{"compound": "zinc-blende CuCl", "space_group": "F-43m", "system": "-1.5% (110) biaxial strain", "method": "CHGNet 0.3.0+D3(BJ) (machine-learned potential)", "E_strained − E_unstrained [meV per atom]": 1.995, "average in-plane stress (tensile positive) [GPa]": -0.694}
{"compound": "2H-Ge", "system": "+1.2% (0001) biaxial strain", "method": "rev-vdW-DF2", "average volume per atom [Å3/atom]": 24.4, "observed": "unstrained Ge (Fd-3m): volume = 22.64 Å³/atom (298 K, diffraction)"}
{"compound": "ordered HgSe₀.₅Te₀.₅", "space_group": "R3m", "method": "MACE-MPA-0 (machine-learned potential)", "average volume per atom [Å3/atom]": 34.1}
{"compound": "ordered Hf₀.₅Ti₀.₅RuO₄", "space_group": "P4mm", "method": "WC", "me* [m0]": 1.93}
{"compound": "Y₃NiSi₂", "space_group": "Pnma", "method": "DFT-PBE", "largest on-site spin moment [μ_B]": 0.000}
{"compound": "VSn₃S₈", "space_group": "P2/m", "method": "PBE+D3(BJ)", "cell parameter a [Å]": 6.302, "cell length b [Å]": 3.567, "c-axis lattice parameter [Å]": 11.25, "ρ [g cm⁻³]": 4.358, "mean nearest-neighbour distance [Å]": 2.490, "conventional-cell β [deg]": 90.20}
{"compound": "Al3B3N5P", "space_group": "Amm2", "method": "PET-OMAD-S (machine-learned potential)", "remark": "without LO-TO splitting", "ω_max(Γ) [cm⁻¹]": 1371}
{"compound": "GaScO₃", "space_group": "R-3", "system": "uniaxial [11-20] strain of -1.5%", "method": "DFT-PBEsol", "average volume per atom [Å3/atom]": 10.6}
{"compound": "PdRu₃", "space_group": "Pm-3m", "method": "PBE+D3(BJ)", "calculated band gap Eg [eV]": 0.00}
{"compound": "BaAlGe", "space_group": "P-6m2", "method": "DFT-r2SCAN", "remark": "without LO-TO splitting", "ω_max(Γ) [cm⁻¹]": 342}
{"compound": "half-Heusler LaPtBi", "space_group": "F-43m", "method": "PET-OMat-S (machine-learned potential)", "G_VRH [GPa]": 34.63, "Hill-averaged Young's modulus [GPa]": 90.50, "C11 [GPa]": 136.8, "C12 [GPa]": 48.58, "C44 [GPa]": 29.44, "ν_VRH": 0.307}
{"compound": "CoNbS₄", "system": "two-dimensional crystal, uniaxially strained by +1.5% along a shortest lattice vector", "method": "DFT-HSE06", "remark": "doubtful: the step to a band edge, which was taken from another method's bands, may not hold here", "electron affinity [eV]": 5.00}
{"compound": "Bi₂TiAlO₆", "space_group": "I4/m", "system": "at 3 gigapascals", "method": "DFT (LDA)", "volume strain εV [%]": -1.373}
{"compound": "InAlN2", "space_group": "P3m1", "method": "DFT-PBE", "lowest zone-center optical phonon frequency (negative if imaginary) [cm⁻¹]": 144.5}
{"compound": "PtAl₂", "space_group": "I4/mmm", "system": "-3% (001) biaxial strain", "method": "PW91", "calculated band gap Eg [eV]": 0.00, "observed": "unstrained PtAl2 (Fm-3m): band gap = 0 eV (a metal, no gap)"}
{"compound": "ordered HfS₀.₅Se₁.₅", "space_group": "P3m1", "method": "GW (G₀W₀@PBE)", "calculated minimum direct energy gap [eV]": 2.081, "observed": "HfS0.5Se1.5 (alloy, P-3m1): band gap = 1.35 eV (300 K, optical absorption edge)"}
{"compound": "ordered Cd₀.₅Zn₀.₅S", "space_group": "P-4m2", "system": "at 4.5 gigapascals", "method": "PBE+D3", "me* [m0]": 0.15}
{"compound": "ZrSn₃S₈", "system": "two-dimensional crystal, strained +1.2% along both in-plane axes", "method": "rSCAN", "directional harmonic mean hole mass ⟨1/mh*⟩⁻¹ [m0]": 0.407}
{"compound": "YZrNO₂", "space_group": "Pmma", "method": "rSCAN", "me* [m0]": 0.47}
{"compound": "PtCuAl₂", "space_group": "P-3m1", "method": "AM05", "calculated band gap Eg [eV]": 0.00}
{"compound": "orthorhombic perovskite SrHfO₃", "space_group": "Pnma", "method": "HSE06@PBE", "calculated band gap Eg [eV]": 5.97, "observed": "SrHfO3 (Pnma): band gap = 6.1 eV (film, spectroscopic ellipsometry)"}
{"compound": "InTe", "space_group": "P6₃/mmc", "system": "cell parameters taken from InSe", "method": "PBE+D3(BJ)", "remark": "doubtful: the gap is so narrow that the bands may be crossed or inverted", "calculated minimum direct energy gap [eV]": 1.194, "observed": "unstrained InTe (tetragonal TlSe-type, I4/mcm): band gap = 0.4 eV (77 K, scanning tunnelling spectroscopy)"}
{"compound": "Hf2ZrTiO8", "space_group": "Pm", "method": "DFT-PBEsol", "remark": "doubtful", "directional harmonic mean hole mass ⟨1/mh*⟩⁻¹ [m0]": 1.449}
{"compound": "Zn3S2Se", "space_group": "P3m1", "method": "DFT-PBE", "G_VRH [GPa]": 30.78, "Hill-averaged Young's modulus [GPa]": 79.70, "C11 [GPa]": 113.3, "C12 [GPa]": 43.68, "C13 [GPa]": 36.46}
{"compound": "MgS", "space_group": "P6₃mc", "system": "-3% (0001) biaxial strain", "method": "HSE06@PBE", "calculated minimum direct energy gap [eV]": 4.528}
{"compound": "alpha-W", "system": "-0.75% (110) biaxial strain", "method": "PET-MAD-S 1.6 (machine-learned potential)", "average volume per atom [Å3/atom]": 15.8, "observed": "unstrained W (Im-3m): volume = 15.85 Å³/atom (298 K, diffraction)"}
{"compound": "ordered Sn₀.₅Si₀.₅O₂", "space_group": "Pmmm", "method": "GLLB-SC", "calculated minimum direct energy gap [eV]": 4.157}
{"compound": "ordered Ta₀.₅Nb₂.₅Mo₃Al₂", "space_group": "C2", "system": "-2.4% (001) biaxial strain", "method": "DFT-PBE", "N(E) within ~0.4 eV of EF [states/eV per atom]": 0.836, "E_strained − E_unstrained [meV per atom]": 26.55, "average in-plane stress (tensile positive) [GPa]": -10.86}
{"compound": "ordered In₀.₅Ga₀.₅Te", "space_group": "R3m", "method": "optB88-vdW", "average volume per atom [Å3/atom]": 34.6}
{"compound": "ordered GaSb₀.₇₅P₀.₂₅", "space_group": "P-43m", "method": "LDA+SOC", "remark": "doubtful", "N(E) within ~0.2 eV of EF [states/eV per atom]": 0.045}
{"compound": "VRu₅Co₄", "space_group": "P4/mmm", "system": "cell parameters taken from VFe₅Co₄", "method": "revPBE", "N(E) within ~0.2 eV of EF [states/eV per atom]": 1.217, "spin polarization P close to the Fermi level [%]": -44.84, "largest on-site spin moment [μ_B]": 1.321}
{"compound": "MgSnN₂", "space_group": "P3m1", "system": "cell parameters taken from MgGeN₂", "method": "DFT-r2SCAN", "G_VRH [GPa]": 50.77, "Hill-averaged Young's modulus [GPa]": 142.5, "C11 [GPa]": 352.5, "C12 [GPa]": 221.0, "C13 [GPa]": 181.8}